delafossite ScCuO2 [R-3m, no. 166], -1.6% [1-100] uniaxial strain; PBEsol; computed min. direct gap: 2.169 eV [experiment: unstrained ScCuO2 (3-layer polytype, R-3m): optical gap = 3.88 eV (powder, UV-vis absorption spectra)]
ScGa6AlN8 [P-42m, no. 111]; PBEsol; stiffness matrix element C33: 252.8 GPa; stiffness matrix element C44: 121.2 GPa; Poisson's ratio (Hill): 0.293; polycrystalline P-wave velocity: 7.447 km/s; transverse sound velocity v_t of the polycrystalline aggregate: 4.031 km/s; θ_D from the mean sound velocity: 591.7 K
zinc-blende carborundum; Tersoff (force field); E − E(P63mc): 0.00 meV atom⁻¹
KAgO2 [C2/c, no. 15], +1.5% (001) biaxial strain, out-of-plane dimension fixed; AM05; computed band gap: 1.24 eV
Ni5PtCu4Ga2 [C2/m, no. 12]; PBEsol; average volume per atom: 11.6 Å³ per atom
Pt2Al3 [P-3m1, no. 164]; r2SCAN-L; N(E) within ~0.2 eV of E_F: 0.174 states/eV per atom
ordered Ba0.5Sr0.5Ga2 [P6/mmm, no. 191]; PET-OMat-S (machine-learned potential); average volume per atom: 27.9 Å³ per atom
Hf2TaC2 [R-3m, no. 166]; HSE06; frequency of the lowest Γ-point optical mode (negative values denote imaginary frequencies): 56.83 cm⁻¹